Calculated properties

Calculations on the (100) surface of NbSiAs in P4/nmm, No. 129 (5.2 Å film) with PBEsol yield a mean distance to the nearest neighbour of 2.568 Å, a distance between the film's outermost nuclei of 3.464 Å and a shortest distance between two atoms of 2.455 Å. Calculations on HfO2 in P4_2/nmc, No. 137 with PBE0@PBE yield a calculated band gap of 7.20 eV. Experimentally, HfO2 (phase not stated) has a band gap of 5.8 eV (approximate). With PBEsol, we obtain for a neutral Ga-on-In antisite in In2GaAlO6 in P-6m2 (30-atom cell) a calculated widest gap near the Fermi level of 1.704 eV and a calculated gap between filled and empty levels of 1.704 eV. With PBEsol, we obtain for Ba-122 (Fe2BaAs2) a density of states within about 0.2 eV of the Fermi level of 0.641 states/eV per atom. Calculations on the (100) surface of α-CdSO4 in Pmn21 (9.9 Å film) with PBEsol yield a calculated band gap of 2.50 eV. With PBEsol, we obtain for the (110) surface of Al2AgCo in P4/mmm, No. 123 (4.0 Å film) a density of states within about 0.2 eV of the Fermi level of 0.681 states/eV per atom and a largest spin moment on one atom of 0.521 μB. Calculations on the (10-10) surface of wurtzite AlP in P6_3mc, No. 186 (13.4 Å film) with PBEsol yield an electron affinity of 4.05 eV. Calculations on Zr substituting for Hf in MoSi2-type Hf2Cu in I4/mmm (1 in 18) with PBE yield a lattice constant a of 3.187 Å, a lattice constant c of 11.20 Å, a mean distance from the doped site to its 12 nearest neighbours of 3.051 Å and a change in volume per atom of 0.150 %. With PBEsol, we obtain for the (110) surface of SrCsCl3 in Cmcm, No. 63 (12.4 Å film) a surface energy of 0.27 J/m2. With PBEsol, we obtain for Ca2InN in Cmcm a calculated band gap of 0.00 eV. In experiments on it, the band gap is 0 eV (a metal, no gap). With PBE, we obtain for the (100) surface of In2GaP2As in Imm2 (6.2 Å film) a calculated band gap of 0.64 eV. Calculations on the (001) surface of HfSiO4 in P21/c (7.5 Å film) with PBE yield an electron affinity of 2.59 eV.